First-principles data

According to DFT-r2SCAN, the (10-11) surface of Y10In3Sn3 (space group P-62m) (ending in In over Y, YSn, Y, In, Y, Y and Sn) has a work function of 3.36 eV.
According to DFT-r2SCAN, the (110) surface of Ca2RhCuGa (space group Imm2) (ending in Ca over RhCu) has a work function of 2.48 eV.
At the DFT-r2SCAN level, the (103) surface of Ni7Ge4 (space group Imm2) (ending in Ge over Ni7Ge3) shows a work function of 4.91 eV.
At the DFT-r2SCAN level, the (211) surface of Ta (space group Im-3m) (ending in Ta over Ta) shows a work function of 3.94 eV. Measurements on it find a work function of 4.45 eV ((211) face).
According to DFT-r2SCAN, the (001) D023 zirconium trialuminide surface (space group #139) (top layer 2 Al, then Al) has a work function of 4.20 eV. Experimentally, ZrAl3 (phase not stated) has a work function of 3.31 eV (1400 K, approximate).
According to DFT-r2SCAN, the (121) surface of Sr3Mg4In4 (space group Immm) (ending in Mg over In) has a work function of 3.47 eV.
At the DFT-r2SCAN level, the (101) tetragonal Cu₂MnAlSe₄ surface (space group #82) (top layer Se, then Mn, Se and Al) shows a work function of 5.80 eV.
According to DFT-r2SCAN, the (001) surface of YPt2B2C (space group I4/mmm) (ending in half a plane of Pt over B) has a work function of 4.41 eV.